First-principles data

crystal & symmetry & system & theory & calculated energy gap [eV] & lab value \\
\hline
CaMg$_{2}$N$_{2}$ (calcium magnesium nitride) & P$\bar{3}$m1 & - & r2SCAN & 2.8 & band gap 3.25 eV (powder, optical reflectance) \\
CaMg2As2 & P-3m1 & on the lattice of CaMg2Sb2 & GW (G0W0 from PBE) & 1.3 & - \\
TiSiC2 & P-4m2 & -1% biaxial strain in the (110) plane & PBE & 0.3 & - \\
Ca3NSb & Pm-3m & +1.6% uniaxial strain along [001], other dimensions held & TASK & 1.4 & - \\
Ba$_{2}$ZnN$_{2}$ (barium zinc nitride) & I4/mmm & - & HSE06@PBE & 1.2 & - \\
tetragonal LaC$_{2}$ & I4/mmm & +2.4% biaxial strain in the (001) plane, other dimensions held & PBEsol & 0.0 & unstrained LaC2 (tI6 (CaC2 type), I4/mmm): band gap 0 eV (a metal, no gap) \\
cubic perovskite NaCaF$_{3}$ & - & - & PBEsol & 5.1 & - \\
antifluorite Li$_{2}$Se & Fm$\bar{3}$m & at 6 GPa & WC & 2.7 & - \\